formula	symmetry	case	method	remark	result	measured
monoclinic SnSi2O6	C2	-	MACE-MPA-0+D3(BJ) (machine-learned potential)	-	volume 14.1 Å³/atom	-
rhombohedral Bi2SSeTe	R3m	2D sheet, 2 layers	PBE+D3	doubtful	ionization energy 5.79 eV	-
TiV3Al2C2	P3m1	neutral Al-on-V antisite (site 1 of 3), 32-atom cell	GGA-PBEsol	-	density of states within about 0.4 eV of the Fermi level 0.480 states/eV per atom	-
monoclinic ordered In0.5Al0.5P	Cm	-	GGA-PBE	-	mean electronic relative permittivity 9.408; long-wavelength refractive index (mean over directions) 3.067	In0.5Al0.5P (alloy, F-43m): refractive index = 2.9251 (film, at 1735.21 nm, spectroscopic ellipsometry at 1.735 µm)
rhombohedral ZrNCl	R-3m	2D sheet, 2 layers	r2SCAN+D3(BJ)	-	mean distance to the nearest neighbour 2.337 Å; height between the outermost atoms 15.45 Å; mean spacing of the layers 9.223 Å	-
rhombohedral Sr-Ag-Ga compound SrAg2Ga	R-3m	-	PW91	doubtful	density of states within about 0.4 eV of the Fermi level 0.465 states/eV per atom	-
Au3Cu	Pm-3m	Li substituting for Cu, 1 in 8	MACE-MPA-0 (machine-learned potential)	-	substitution energy -1.32 eV	-
hexagonal KMo3S3 (potassium molybdenum sulfide)	P6_3/m	Mo-site Nb (Nb_Mo), 1 in 12	GGA-PBEsol	-	lattice constant a 8.751 Å; lattice constant c 4.400 Å; mean distance from the doped site to its 10 nearest neighbours 2.647 Å; change in volume per atom 0.453 %	-
6H-ZnS	P63mc	(10-10) surface, 4.3 Å film	DFT-LDA	-	mean distance to the nearest neighbour 2.158 Å; distance between the film's outermost nuclei 3.884 Å; shortest distance between two atoms 2.051 Å	-
orthorhombic ordered ZnS0.4Se0.4Te0.2	Imm2	Se-site Sb (Sb_Se) (site 2 of 2), 1 in 6	GGA-PBEsol	-	substitution energy 2.56 eV	-
orthorhombic SnSSe(110) surface	Imma	8.0 Å film	LAK	-	ionization energy 6.09 eV	-
GaSBr	Pmmn	Se substituting for Br, 1 in 8	PBE+D3(BJ)	-	net spin moment of the cell 1 μB; largest spin moment on one atom 0.318 μB	-
rhombohedral ordered Ga0.5Al0.5N(11-20) surface	R3m	4.7 Å film	PBE0@PBE	-	calculated smallest direct gap 3.389 eV	-
triclinic AlB6N7	P1	-	rVV10	-	lattice constant a 8.527 Å; lattice constant b 8.526 Å; lattice constant c 8.527 Å	-
monoclinic ordered PtS0.5Se1.5	Pm	Pt-site Sb (Sb_Pt) (next to 2 S and 4 Se), 1 in 8	rev-vdW-DF2	-	lattice constant a 5.094 Å; lattice constant b 3.749 Å; lattice constant c 6.489 Å; mean distance from the doped site to its 6 nearest neighbours 2.698 Å; change in volume per atom 3.356 %	-
Au	Fm-3m	(111) surface, 18.8 Å film	PBE+D3(BJ)	doubtful: it includes the strain energy of another functional's geometry	surface energy 1.30 J/m2	Au (Fm-3m): mean surface energy = 1.39 J/m² (polycrystal)